Simulation summary

crystal  space group  case  method  average volume per atom [Å3/atom]  measured
Rh4Co2In2BC  I4/mmm  -  PET-OMat-S (machine-learned potential)  13.2  -
indium selenide InSe  P63/mmc  wurtzite input cell  rVV10  32.1  -
Ge2CuS3  P-3m1  -  r²SCAN  17.2  -
barium indium oxide Ba3In2O6  I4/mmm  +0.75% uniaxial deformation along [100]  r²SCAN  17.4  unstrained Ba3In2O6 (I4/mmm): volume 17.33 Å³/atom (diffraction)
Au2N4TeSe  P-1  P-1 order with 100% unlike pairs  rev-vdW-DF2  25.7  -
potassium silver oxide KAgO2  Pmmm  -  vdW-DF2  17.4  -
Al3N2As  Cmc21  -  PET-OMAD-S (machine-learned potential)  13.5  -
intermetallic Pt5Al6  Immm  -  HSE  15.0  -
kawazulite (Bi2Te2Se)  -  -  GFN1-xTB (tight binding)  28.5  -
InAl2GaSb3As  Pm  -  r²SCAN  29.0  -
Cd5SSeTe3  R3m  -  PET-OMat-S (machine-learned potential)  32.9  -
ZrSiTe4  Cmc21  pressure: 1.5 GPa  r2SCAN+rVV10  28.1  -
In3AlSb4  C2/c  -  GGA-PBEsol  26.2  -
SiCl2F3At  Cmce  pressure: 0.5 GPa  PET-MAD-S 1.6+D3(BJ) (machine-learned potential)  21.8  -
PtIn2GeO6  R3  +1.2% uniaxial deformation along [0001]  vdW-DF2  13.9  -
cesium potassium selenide CsKSe  P4/nmm  -  SevenNet-0 (machine-learned potential)  41.1  -